DFT results

HSE06 gives TaRuNiCu (Pmmm, orthorhombic) a density of states within about 0.2 eV of the Fermi level of 0.139 states/eV per atom.
LDA predicts that CuAlCOCl$_4$ (P$\bar{1}$, triclinic) (+0.5% [100] uniaxial strain) has a volume of 21 Å³ per atom. Experiment gives unstrained CuAlCOCl4 (P-1) a volume of 24.41 Å³/atom (298 K, diffraction).
MS2 predicts that WMo$_3$N$_4$ (Pmm2, orthorhombic) has a density of states within about 0.2 eV of the Fermi level of 0.536 states/eV per atom.
PBEsol predicts that TaNbWRu3 (Pm) has a lowest optical phonon at the zone centre (negative if imaginary) of 71.93 cm⁻¹, an electron-phonon coupling constant λ of 0.325 and an electrons' mean free path at 300 K of 8.715 nm.
MACE-MPA-0 (machine-learned potential) gives Y$_2$HfP$_3$ (I4/mmm, tetragonal) a formation energy of -1.5 eV per atom.
r2SCAN+D3(BJ)-ATM gives double perovskite K$_2$LiAlH$_6$ (ε$_{biax}$ = +1.6% in the (001) plane) an energy relative to the unstrained cell of 1.066 meV/atom and a mean in-plane stress, positive in tension of 0.902 GPa.
r²SCAN predicts that Ag$_2$Cu (I4/mmm, tetragonal) has a resistivity from phonons at 300 K (in the basal plane) of 2.523 μΩ cm, a resistivity from phonons at 300 K (along c) of 2.453 μΩ cm, an electron-phonon coupling constant λ of 0.175 and an electrons' mean free path at 300 K of 34.36 nm.
r²SCAN predicts that TiNbSi3C5 (P3m1) has a volume of 12 Å³ per atom.
PBEsol predicts that Nb$_6$VPt (Pm$\bar{3}$, cubic) has a volume of 17 Å³ per atom.
optB86b-vdW predicts that Al3BP3As (Pmm2) (+1.5% biaxial strain in the (001) plane) has a volume of 19 Å³ per atom.
HSE06 gives NaLiTa2S4 (P-3m1) (-1.5% biaxial strain in the (0001) plane) a volume of 16 Å³ per atom.
HSE06 predicts that Hg$_3$Zn$_3$Se$_4$Te$_2$ (Cm, monoclinic) has a theoretical smallest direct gap of 0.774 eV.